G0W0+BSE predicts that cesium bromide (CsBr) (space group Pm-3m) (on the lattice of TlBr) has a binding energy of the lowest direct exciton of 0.583 eV, an energy of the lowest bright exciton of 6.617 eV and a refractive index at 589 nm with excitons of 1.863. When unstrained CsBr (cubic, Pm-3m) is measured, the refractive index is 1.6984 (at 589 nm, 298 K).
HSE06+BSE predicts that BaMgAg2V2O8 (space group P-3) (-1.6% uniaxial strain along [0001]) has a binding energy of the lowest direct exciton of 0.987 eV, an energy of the lowest bright exciton of 3.774 eV and a refractive index at 589 nm with excitons of 2.173.
G0W0+BSE gives 2H-copper aluminum oxide (+2.4% uniaxial strain along [11-20], other dimensions held) (remark: doubtful: the reference from which the result counts may be unsound) a binding energy of the lowest direct exciton of 0.642 eV.
HSE06+BSE gives HP1-SiS2 (space group P21/c) a binding energy of the lowest direct exciton of 0.839 eV, an energy of the lowest bright exciton of 3.881 eV and a refractive index at 589 nm with excitons of 2.266.
HSE06+BSE gives FrK2NbO4 (space group I-42m) (+1.5% shear strain between [110] and [001]) a binding energy of the lowest direct exciton of 0.819 eV, an energy of the lowest bright exciton of 4.254 eV and a refractive index at 589 nm with excitons of 1.794.
HSE06+BSE gives AsFCl2 (space group Cm) (at 1 GPa) a binding energy of the lowest direct exciton of 0.676 eV, an energy of the lowest bright exciton of 3.807 eV and a refractive index at 589 nm with excitons of 2.113.
HSE06+BSE predicts that Cs2KSbF6 (space group Fm-3m) has a binding energy of the lowest direct exciton of 1.644 eV, an energy of the lowest bright exciton of 3.837 eV, an onset of strong absorption (10 per μm) of 3.655 eV, a reflectance at 589 nm of 6.202 % and a refractive index at 589 nm of 1.663.
HSE06+BSE gives CBrN (space group R3m) (on the lattice of CIN) a binding energy of the lowest direct exciton of 3.387 eV, an energy of the lowest bright exciton of 3.532 eV and a refractive index at 589 nm with excitons of 1.699.
HSE06+BSE predicts that CaLa2ZrO6 (space group R-3) (remark: doubtful) has a binding energy of the lowest direct exciton of 0.715 eV, an energy of the lowest bright exciton of 5.361 eV, an onset of strong absorption (10 per μm) of 5.258 eV, a reflectance at 589 nm of 12.93 % and a refractive index at 589 nm of 2.123.
HSE06+BSE gives hexagonal lanthanum oxide (space group P-3m1) (remark: doubtful) a binding energy of the lowest direct exciton of 0.475 eV and a refractive index at 589 nm with excitons of 2.201. When it is measured, the refractive index is 1.89 (at 2000 nm).
G0W0+BSE gives dichlorodifluoromethane (CCl2F2) (space group Fdd2) a binding energy of the lowest direct exciton of 3.421 eV, an energy of the lowest bright exciton of 9.124 eV and a refractive index at 589 nm with excitons of 1.523.
HSE06+BSE predicts that Ba2CN2Cl2 (space group C2/m) has a binding energy of the lowest direct exciton of 1.514 eV, an energy of the lowest bright exciton of 4.462 eV and a refractive index at 589 nm with excitons of 1.907.
HSE06+BSE gives LuNbO4 (space group I41/amd) (remark: doubtful) a binding energy of the lowest direct exciton of 0.939 eV and an energy of the lowest bright exciton of 4.987 eV.
HSE06+BSE gives keatite (silica) (space group P43212) (+3.6% shear strain between [001] and [110]) a binding energy of the lowest direct exciton of 1.275 eV and a refractive index at 589 nm with excitons of 1.555. Experimentally, unstrained SiO2 (quartz, P3121) has a refractive index of 1.5418 (at 656.3 nm, 293 K). Experimentally, unstrained SiO2 (α-quartz, P3121) has an exciton binding energy of 0.6 eV (single crystal, approximate, absorption edge minus first exciton peak).
HSE06+BSE gives sulfur trioxide (SO3) (space group P21/c) (+6.75% shear strain between [001] and [010]) a binding energy of the lowest direct exciton of 2.233 eV, an energy of the lowest bright exciton of 5.805 eV, an onset of strong absorption (10 per μm) of 5.661 eV, a reflectance at 589 nm of 6.735 % and a refractive index at 589 nm of 1.701.
HSE06+BSE predicts that C3H6N8 (space group P-1) (+1% biaxial strain in the (001) plane) has a binding energy of the lowest direct exciton of 1.169 eV, an energy of the lowest bright exciton of 4.171 eV and a refractive index at 589 nm with excitons of 1.911.
G0W0+BSE predicts that C8H18N2O4 (space group C2/m) (at 4 GPa) has a binding energy of the lowest direct exciton of 2.856 eV and a refractive index at 589 nm with excitons of 1.681.
HSE06+BSE predicts that C4H20B4Cl2N2O6 (space group P-1) (at 0.5 GPa) has a binding energy of the lowest direct exciton of 2.385 eV, an energy of the lowest bright exciton of 3.642 eV and a refractive index at 589 nm with excitons of 1.687.
HSE06+BSE gives YCuF6 (space group R-3m) a binding energy of the lowest direct exciton of 2.541 eV and an energy of the lowest bright exciton of 2.561 eV.
HSE06+BSE predicts that SnAsO4F (space group C2/m) has a binding energy of the lowest direct exciton of 0.884 eV and a refractive index at 589 nm with excitons of 1.788.
HSE06+BSE predicts that aluminum titanate (Al2TiO5) (space group Pnnm) (at 20 GPa) has a binding energy of the lowest direct exciton of 1.172 eV, an energy of the lowest bright exciton of 4.790 eV and a refractive index at 589 nm with excitons of 1.908. When Al2TiO5 (Cmcm) at ambient pressure is measured, the refractive index is 2.025 (at 589 nm, least principal value).
HSE06+BSE predicts that scheelite-type barium tungstate (space group I41/a) (+6.75% shear strain between [001] and [110]) has a binding energy of the lowest direct exciton of 2.058 eV, an energy of the lowest bright exciton of 4.644 eV and a refractive index at 589 nm with excitons of 1.921. Measurements on unstrained BaWO4 (I41/a) find a refractive index of 1.84.
HSE06+BSE gives SiNH6F (space group R3m) a binding energy of the lowest direct exciton of 1.247 eV, an energy of the lowest bright exciton of 5.631 eV, an onset of strong absorption (10 per μm) of 5.584 eV, a reflectance at 589 nm of 5.792 % and a refractive index at 589 nm of 1.634.
HSE06+BSE predicts that C2HgN2 (space group I-42d) has a binding energy of the lowest direct exciton of 1.604 eV, an energy of the lowest bright exciton of 5.126 eV and a refractive index at 589 nm with excitons of 1.739. As measured, it has a refractive index of 1.645 (at 589 nm, 298 K).